First-principles data

cubic boron phosphide | PBE+D3(BJ) | average volume per atom 11.7 A^3/atom; vs observed: volume 11.77 Å³/atom (diffraction)
Re2S2SeTe in P3m1 | DFT (LDA) | average volume per atom 18.8 A^3/atom
LiPSe2 in Cc, +0.8% biaxial strain in the (100) plane | DFT-PBEsol | average volume per atom 20.6 A^3/atom
GeTa2C2Sn in P3m1, ε_biax = -0.5% in the (0001) plane | DFT (LDA) | average volume per atom 16.3 A^3/atom